Calculated properties

Q: What does HSE06 give for the magnesium mercury zinc selenide MgHg2ZnSe4 (Fmm2, no. 42)?
A: The theoretical band gap is 1.27 eV.

Task: estimate the HLE16 result for Na2LiWO3F3 (R3).
Answer: theoretical band gap 4.37 eV

Task: estimate the HSE06 result for 1T-SnSe2 (P-3m1, no. 164).
Answer: theoretical band gap 1.28 eV
Experiment gives it a band gap of 1.0 eV.

Task: estimate the BEEF-vdW result for SnTe3 (P4/nmm) (started as P4/nmm).
Answer: theoretical band gap 0.00 eV

Task: estimate the HSE06 result for the hafnium zirconium palladium arsenide HfZr2Pd4As4 (Pm, no. 6) (+0.75% [001] uniaxial strain).
Answer: theoretical band gap 0.00 eV

Task: estimate the N12 result for BaB2PbO6 (R-3, no. 148).
Answer: theoretical band gap 2.09 eV

Q: What does mBEEF give for the Zr-Fe-Ga-Sn compound Zr6FeGaSn (P-6, no. 174) (-3% (0001) biaxial strain)?
A: The theoretical band gap is 0.00 eV.

Q: What does HSE06 give for In3Ga3PAs5 (R3, no. 146) (-0.5% [0001] uniaxial strain)?
A: The theoretical band gap is 0.53 eV.

Q: What does HSE06 give for Ta4Pd3Au (Pm) (+0.5% biaxial strain in the (100) plane)?
A: The theoretical band gap is 0.00 eV.

Q: What does r²SCAN give for the Cu-Zn-Ga compound Cu5Zn2Ga (I4/mmm, no. 139) (+2.4% [110] uniaxial strain)?
A: The theoretical band gap is 0.00 eV.

Q: What does PBE0 give for TiRuFeGe (F-43m)?
A: The theoretical band gap is 2.02 eV.

Q: What does optB88-vdW give for CsLi3S2 (P-4m2)?
A: The theoretical band gap is 1.86 eV.

Q: What does HSE03 give for Hf3S5Te (P31m, no. 157)?
A: The theoretical band gap is 1.30 eV.

Q: What does HSE06 give for chalcopyrite ZnSiAs2 (I-42d) (+3.6% uniaxial strain along [001])?
A: The theoretical band gap is 1.86 eV.
Measurements on unstrained ZnSiAs2 (I-42d) find a band gap of 1.74 eV (experimental pseudodirect gap quoted from Landolt-Börnstein).

Task: estimate the r²SCAN result for B2 MnNi (Pm-3m, no. 221).
Answer: theoretical band gap 0.00 eV
When MnNi (L1_0, P4/mmm) is measured, the band gap is 0 eV (a metal, no gap).

Task: estimate the HSE06+D3(BJ) result for the titanium phosphide TiP4 (Cmmm, no. 65).
Answer: theoretical band gap 0.00 eV

Task: estimate the HSE06 result for K2Fe2AlGaH12 (C2, no. 5) (+3% (001) biaxial strain).
Answer: theoretical band gap 3.47 eV

Q: What does HSEsol give for the Sc-Rh-In compound ScRh4In3 (R-3m, no. 166) (under +4.5% shear between [1-100] and [0001])?
A: The theoretical band gap is 0.00 eV.

Q: What does mBJ give for the barium thallium niobium oxide Ba2TlNbO6 (R-3, no. 148) (+0.8% [0001] uniaxial strain)?
A: The theoretical band gap is 3.16 eV.

Q: What does vdW-DF3-opt1 give for NaGeP (R3m, no. 160)?
A: The theoretical band gap is 0.55 eV.

Task: estimate the HSE06 result for the potassium scandium hydride K2ScH5 (P4/mmm, no. 123) (keeping the K2AlH5 lattice).
Answer: theoretical band gap 3.29 eV

Q: What does HSE06 give for the lead zinc fluoride Pb2ZnF6 (I4/mmm, no. 139) (keeping the Ba2ZnF6 lattice)?
A: The theoretical band gap is 5.20 eV.

Q: What does rSCAN give for the titanium molybdenum sulfide TiMo2S8 (P-3m1, no. 164)?
A: The theoretical band gap is 0.41 eV.

Task: estimate the PBEsol result for ordered Mg0.25Cd0.75Te (P-43m, no. 215).
Answer: theoretical band gap 1.05 eV